Simulation summary

Compound & Symmetry & System & Theory & Result & measured \\
\hline
K2Li2SeTe & P4mm & -2.4% uniaxial strain along [110] & PET-OMat-S (machine-learned potential) & elastic strain energy 1.989 meV atom⁻¹; uniaxial stress (+ tensile, − compressive) -0.966 GPa & - \\
Mg3Zn3S2Se4 & Cm & - & SevenNet-l3i5 (machine-learned potential) & arithmetic mean of the Voigt and Reuss shear moduli 18.39 GPa; Young's modulus E in the Hill approximation 49.42 GPa; Poisson's ratio (Hill) 0.344; longitudinal sound speed in the polycrystalline material 4.555 km s⁻¹; speed of sound (shear waves, polycrystal) 2.221 km s⁻¹; Debye temperature derived from elastic moduli 257.2 K & - \\
Ir2B3 & P6_3/mmc & - & GGA-PBEsol & heat of formation -0.15 eV/atom & - \\
Cd3ZnSe3Te & Cm & -1.5% uniaxial strain along [100] & DFT-LDA & computed E_g 0.22 eV & - \\
Fr3Cs3H2Br4 & C2/m & - & PET-MAD-S 1.6 (machine-learned potential) & arithmetic mean of the Voigt and Reuss shear moduli 4.40 GPa; Young's modulus E in the Hill approximation 11.33 GPa; Poisson's ratio (Hill) 0.287; longitudinal sound speed in the polycrystalline material 1.841 km s⁻¹; speed of sound (shear waves, polycrystal) 1.006 km s⁻¹; Debye temperature derived from elastic moduli 94.45 K & - \\
Ti6AgSn & P-6m2 & - & HSE & computed E_g 0.00 eV & - \\
MgScNS & P4/mmm & - & TASK & m_e* 0.40 m_e & - \\
NaLaRuH6 & F-43m & - & HSE & computed E_g 3.70 eV & - \\
Sc3Co2Ga & P4/mmm & -2.4% uniaxial strain along [001] & HSE & minimum optical phonon frequency ω_min at the Γ point (imaginary modes negative) 118.1 cm^-1 & - \\
Y3GaO6 & Cmc21 & at 4 GPa & SevenNet-l3i5 (machine-learned potential) & minimum optical phonon frequency ω_min at the Γ point (imaginary modes negative) 89.32 cm^-1 & - \\
wolframite-type scandium niobate & - & - & r²SCAN & incompressibility 179 GPa & - \\
C16 Zr2Ni & - & +1.5% uniaxial strain along [110] & GGA-PBEsol & mean atomic volume 17.7 Å³/atom & unstrained Zr2Ni (I4/mcm): volume = 18.47 Å³/atom (diffraction) \\